Simulation summary

AlPt₂Mn in Cmmm, +3% isotropic strain within the (010) plane; r²SCAN (remark: not the ground state); avg. in-plane stress (+ = tension): 3.492 GPa
ScBiO3 in P-1; SevenNet-l3i5 (machine-learned potential); volume: 15 Å3/atom; vs experiment: ScBiO3 (C2): volume = 13.73 Å³/atom (diffraction)
hexagonal close-packed Ar; RS-DDH; calculated minimum direct band gap: 14.12 eV; vs experiment: Ar (fcc, Fm-3m): band gap = 14.2 eV
PdRuTi₆ in Pm3̄; GGA-PBEsol; lowest zone-centre optic mode frequency (negative when imaginary): 51.09 cm-1
Co3Al2 in P4/mmm, +1.5% biaxial strain in the (001) plane, other dimensions held; GGA-PBEsol; near-Fermi-level density of states (DOS, window half-width ≈ 0.2 eV): 0.747 states/eV per atom; spin polarization near the Fermi level: -29.50 %; highest spin magnetic moment among all atomic sites: 1.803 μB; MCA energy (positive for easy-axis anisotropy): -0.012 meV/atom; magnetocrystalline anisotropy energy density (positive for an easy axis): -0.163 MJ/m³; element-resolved orbital moment for the most magnetic element: 0.027 μB
CoRu₃WSi₅ in P4mm, +1.2% isotropic strain within the (001) plane; r²SCAN+rVV10; volume: 12 Å3/atom
MgSr₄O₅ in I4/m; GGA-PBEsol; Debye temperature ΘD from the average sound velocity: 470.1 K
ZnCuHf in P6̄2m; r²SCAN; volume: 16 Å3/atom
Ba2ScNbO6 in Amm2, -4.5% biaxial strain in the (010) plane, other dimensions held; GGA-PBEsol (remark: without LO-TO splitting); top zone-centre optical mode: 872 cm-1
ZrHf₃As₄O₂ in Amm2; MACE-MPA-0 (machine-learned potential) (remark: without LO-TO splitting); top zone-centre optical mode: 637 cm-1
BaSrO4 in C2/m; GGA-PBEsol; lowest zone-centre optic mode frequency (negative when imaginary): 53.94 cm-1; mean electronic dielectric constant ε∞: 3.610; energy at which optical absorption first reaches 10 per micrometre: 4.062 eV; spectral reflectance at 589 nm: 11.45 %; refractive index n (λ = 589 nm): 2.023; absorption index k at 589 nm: 0.000
GeAsS₃ in C2/m, in the unit cell of SiAsS₃; B3PW91; energy at which optical absorption first reaches 10 per micrometre: 3.060 eV; spectral reflectance at 589 nm: 27.64 %; refractive index n (λ = 589 nm): 3.217; refractive index n (λ = 193 nm): 1.923; absorption index k at 193 nm: 2.011; vs experiment: GeAsS3 (amorphous): refractive index = 2.28 (at 632.8 nm, after light exposure, film under 100 nm thick, ellipsometry)
Fe₈S₄TeSe₃ in I4mm; mBEEF; near-Fermi-level density of states (DOS, window half-width ≈ 0.4 eV): 0.591 states/eV per atom
Ir₂USi₂ in P4/nmm; r²SCAN (remark: not the ground state; doubtful: the cell isn't fully relaxed); volume: 17 Å3/atom; vs experiment: volume = 16.25 Å³/atom (diffraction)
Mn₂Sr₂OSe₂F₂ in I4/mmm, FM state; r²SCAN; highest spin magnetic moment among all atomic sites: 4.447 μB
CdNa₂Br₄ in Cmmm; LDA; lowest zone-centre optic mode frequency (negative when imaginary): 48.76 cm-1
Al₃Ni in Pmmm, -1.6% isotropic strain within the (001) plane; r²SCAN; lattice parameter along the a axis: 2.739 angstrom; lattice parameter b: 3.569 angstrom; lattice parameter c: 5.578 angstrom; crystal density: 4.253 g/cm3; average nearest-neighbor distance ⟨dNN⟩: 2.613 angstrom; smallest first-neighbour distance of nickel: 2.592 angstrom; vs experiment: unstrained Al3Ni (Pnma): density = 3.957 g/cm³ (X-ray)
Ga₂FeCe in Cmcm; r²SCAN; volume: 18 Å3/atom
ψ-In₂Au₃; r²SCAN-L; volume: 22 Å3/atom
W2TiMoSe8 in P3m1; optB86b-vdW; calculated bandgap: 0.0 eV
TiCoSi in F-43m; SevenNet-l3i5 (machine-learned potential) (remark: without LO-TO splitting); top zone-centre optical mode: 315 cm-1
Y3Ta2N5O2 in I4/mmm, at 10 GPa; rMS-RPBEl; hole effective mass mh* harmonically averaged over directions: 0.191 m_e
C₄Cl₃CoO₄Ge in R3; r²SCAN+rVV10; volume: 19 Å3/atom
RhCaP in P4₂/mmc; GGA-PBEsol; refractive index n (λ = 193 nm): 1.725; absorption index k at 193 nm: 1.451
Ni₄PtFe₃ in C2/m, -1.5% isotropic strain within the (010) plane; GGA-PBEsol; magnetization M: 1.4 μB/atom
AuAgTa₆ in Pm3̄; PET-MAD-S 1.6 (machine-learned potential); bulk modulus B0: 171 GPa
ZnMn₈Nb₃ in P3m1; PET-OMat-S (machine-learned potential); modulus of rigidity (Hill average): 62.30 GPa; Hill Young's modulus EH: 168.5 GPa; elastic stiffness constant C11: 279.1 GPa; elastic stiffness constant C12: 160.7 GPa; elastic stiffness constant C13: 141.7 GPa; elastic stiffness constant C33: 267.8 GPa
beta-GaAgO₂, +1% isotropic strain within the (100) plane; TM; calculated bandgap: 0.3 eV; vs experiment: unstrained GaAgO2 (Pna21): band gap = 2.2 eV (powder)
Hg₂Pb₃Se₅ in R3̄m; GGA-PBEsol; ΔHf: -0.4 eV/atom
La2Rh4IrAs3 in P-4m2; MACE-MPA-0 (machine-learned potential); ΔHf: -0.8 eV/atom
Ti₄O₅ in I4/m, uniaxial strain ε = +2% along [001]; PBEsol+DMFT; maximum PM-phase persistent d-shell moment: 0.180 μB; largest unscreened (instantaneous) d-shell local moment: 1.436 μB; quasiparticle mass enhancement factor m*/mb: 1.383
NaCl₃ in R3̄m; RPA@r²SCAN (remark: doubtful: it includes the strain energy of another functional's geometry); ΔHf: -1.0 eV/atom